{"compound": "V5Cu4", "space_group": "I4/mmm, #139", "method": "r2SCAN", "mass per unit volume [g/cm³]": 7.37, "E_coh per atom [eV/atom]": 4.31, "Fermi-level density of states [per eV per atom]": 0.631}
{"compound": "MgGe2O5", "space_group": "Cmcm, #63", "system": "(100) surface plane", "method": "r2SCAN", "surface formation energy [J/m^2]": 0.90}
{"compound": "Ba4Sm2Cu5SbO14", "space_group": "P4/mbm, #127", "system": "(101) surface plane", "method": "r2SCAN", "vacuum work function [eV]": 4.30}
{"compound": "corundum-type Rh2O3", "method": "HSE06", "calculated energy gap [eV]": 2.55, "observed": "optical gap = 1.22 eV (corundum, 298 K, indirect, reflectance)"}
{"compound": "Mn2FeRh4Sn", "space_group": "Pmmn, #59", "method": "r2SCAN", "elastic shear modulus [GPa]": 96, "Young modulus [GPa]": 249}
{"compound": "Zr5Si3C", "space_group": "P6_3/mcm, #193", "method": "r2SCAN", "mean surface energy of the equilibrium morphology [J/m^2]": 1.95, "surface area fraction of the dominant form on the equilibrium crystal shape [%]": 36, "Wulff shape flatness": 1.02, "elongation ratio of the Wulff shape": 1, "sphericity of the Wulff shape": 0.96, "formation energy of a 5 nm nanoparticle [eV/atom]": -0.665}
{"compound": "olivine-type BeAl2O4", "system": "(100) surface plane", "method": "r2SCAN", "surface formation energy [J/m^2]": 2.21}
{"compound": "Mn8AlSi7N16", "space_group": "P-4", "system": "neutral N vacancy, N-rich", "method": "r2SCAN", "formation energy [eV]": 2.81}
{"compound": "Na2CuSbSe4", "space_group": "I-4", "system": "(100) surface", "method": "r2SCAN", "ionization energy [eV]": 5.41}
{"compound": "NiIrSi4", "space_group": "I41/amd", "method": "r2SCAN", "bulk elastic modulus [GPa]": 186}
{"compound": "Cs2GeF6", "space_group": "Fm-3m", "method": "r2SCAN+rVV10", "atomic volume [Å³/atom]": 19.3, "observed": "volume = 20.18 Å³/atom (diffraction)"}
{"compound": "NbTeSeBr2", "space_group": "P-1", "method": "r2SCAN+D4", "elastic shear modulus [GPa]": 13, "Young modulus [GPa]": 33}
{"compound": "Be2NiMnAl2O8", "space_group": "P2_1/c, #14", "method": "r2SCAN+U", "elastic shear modulus [GPa]": 138, "Young modulus [GPa]": 344}
{"compound": "HfMo2O6", "space_group": "P2_1/c, #14", "system": "(010) surface plane", "method": "r2SCAN", "surface formation energy [J/m^2]": 1.55}
{"compound": "GeS", "space_group": "Pmmn, #59", "method": "the study of doping limits (r2SCAN+rVV10, against HSE06's band edges)", "p-type doping limit above the VBM [eV]": -0.41, "n-type dopability limit below the conduction-band minimum (CBM) [eV]": -0.34}
{"compound": "Pt6Sb", "space_group": "P6_3/m, #176", "method": "r2SCAN", "ΔE_f [eV/atom]": -0.06}